* CaCoOS [Cmc21], +4.5% shear strain between [010] and [100]: r²SCAN+rVV10 net magnetic moment 0.00 μB per atom
* Ti3ZnAl3Si2 [#189], constrained to the Sc3ZnAl3Si2 lattice: PBEsol net magnetic moment 0.05 μB per atom
* Sr4MnPdO6 [#12]: r²SCAN net magnetic moment 0.33 μB per atom
* anti-ThCr2Si2-type Er2BiO2: PBEsol net magnetic moment 1.13 μB per atom
* Ag2MnPbSe4 [#121]: LDA net magnetic moment 0.45 μB per atom
* WV3S8 [#187], constrained to the WMo3S8 lattice: r²SCAN net magnetic moment 0.24 μB per atom
* L12 CrPd3 [#221]: rVV10+SOC (remark: not the ground state) net magnetic moment 0.68 μB per atom
* Sr2CoZnO2Se2 [#156], uniaxial strain ε = -0.5% along [11-20]: LC-ωPBE (remark: not the ground state) net magnetic moment 0.38 μB per atom
* MnGaGe [#129], -3.6% biaxial (100) strain at constant perpendicular cell length: r²SCAN+rVV10 net magnetic moment 0.78 μB per atom [experiment: unstrained MnGaGe (P4/nmm): saturation moment per atom = 0.5533 μB (4.2 K, saturation magnetization)]
* CrPt4 [#87]: MS0 (remark: not the ground state) net magnetic moment 0.53 μB per atom
* MgTi2Cu3 [#123], constrained to the MgTi2Pd3 lattice: r²SCAN net magnetic moment 0.34 μB per atom
* Co2Pt3Cu [P4/mmm]: LDA net magnetic moment 0.78 μB per atom